{"compound": "NpSb2Y", "space_group": "P4/mmm", "method": "r2SCAN", "E_f [eV atom⁻¹]": -1.2}
{"compound": "AlAu2Pd2", "space_group": "I4/mmm", "method": "HSE06", "remark": "doubtful: it includes the strain energy of another functional's geometry", "E_f [eV atom⁻¹]": -0.6}
{"compound": "C2MoU", "space_group": "Pnma", "method": "r2SCAN", "E_f [eV atom⁻¹]": -0.4}
{"compound": "CaGePt", "space_group": "Imm2", "method": "r2SCAN", "E_f [eV atom⁻¹]": -1.0}
{"compound": "IrV5", "space_group": "Cmmm", "method": "SG4", "remark": "doubtful: it includes the strain energy of another functional's geometry", "E_f [eV atom⁻¹]": -0.3}
{"compound": "Cu3GaMg2", "space_group": "P6_3/mmc", "method": "LDA", "remark": "doubtful: it includes the strain energy of another functional's geometry", "E_f [eV atom⁻¹]": -0.2}
{"compound": "InGaSe2", "space_group": "P3m1", "method": "r2SCAN+D4", "remark": "doubtful: it includes the strain energy of another functional's geometry", "E_f [eV atom⁻¹]": -0.6}
{"compound": "GeRh", "space_group": "Pnma", "method": "MACE-MPA-0 (machine-learned potential)", "E_f [eV atom⁻¹]": -0.6, "experimental value": "formation enthalpy = -110 kJ/mol (by direct synthesis calorimetry)"}
{"compound": "α-PbO2", "space_group": "Pbcn", "method": "r2SCAN+rVV10", "E_f [eV atom⁻¹]": -1.0, "experimental value": "formation enthalpy = -265.77 kJ/mol (α, orthorhombic, 298 K)"}
{"compound": "BaCaFeN2", "space_group": "C2/m", "method": "PET-OMat-S (machine-learned potential)", "remark": "not the ground state", "E_f [eV atom⁻¹]": -0.6}
{"compound": "Ag2SSe5Ta2", "space_group": "Cm", "method": "PBEsol", "E_f [eV atom⁻¹]": -0.6}
{"compound": "Ga3Ir2NiTi3", "space_group": "P-62m", "method": "r2SCAN", "E_f [eV atom⁻¹]": -0.8}
{"compound": "Cu6In2SbSn", "space_group": "Pmm2", "method": "PBEsol", "E_f [eV atom⁻¹]": 0.1}
{"compound": "C4HfMoNb2", "space_group": "C2/m", "method": "r2SCAN+SOC", "remark": "doubtful: it includes the strain energy of another functional's geometry", "E_f [eV atom⁻¹]": -0.6}
{"compound": "CdNa2Se4Si", "space_group": "I-42m", "method": "PBEsol", "E_f [eV atom⁻¹]": -0.8}
{"compound": "V4MnAl", "space_group": "P4/mmm", "method": "r2SCAN+rVV10", "E_f [eV atom⁻¹]": -0.1}
{"compound": "H6Na2O6Pt", "space_group": "P-3", "system": "2D sheet, 1 layer", "method": "r2SCAN+D3(BJ)", "E_f [eV atom⁻¹]": -1.1}
{"compound": "MgO3Zr", "space_group": "Pnma", "method": "HSE06", "E_f [eV atom⁻¹]": -3.2}
{"compound": "KMo3Te3", "space_group": "P6_3/m", "method": "optB86b-vdW", "remark": "doubtful: it includes the strain energy of another functional's geometry", "E_f [eV atom⁻¹]": -0.5}
{"compound": "NiAs-type MgSe", "method": "MACE-MPA-0+D3(BJ) (machine-learned potential)", "E_f [eV atom⁻¹]": -1.3, "experimental value": "MgSe (rocksalt, Fm-3m): formation enthalpy = -272.3 kJ/mol, or -1.411 eV/atom (298 K)"}
{"compound": "InPt3", "space_group": "P6_3/mmc", "method": "r2SCAN", "E_f [eV atom⁻¹]": -0.4}
{"compound": "CoFeMnV", "space_group": "F-43m", "method": "SevenNet-l3i5 (machine-learned potential)", "E_f [eV atom⁻¹]": -0.2}
{"compound": "La2MnNiO6", "space_group": "P2_1/c", "method": "r2SCAN+rVV10", "E_f [eV atom⁻¹]": -2.9}
{"compound": "PS2Sc4", "space_group": "Cmcm", "method": "BEEF-vdW", "remark": "doubtful: it includes the strain energy of another functional's geometry", "E_f [eV atom⁻¹]": -1.5}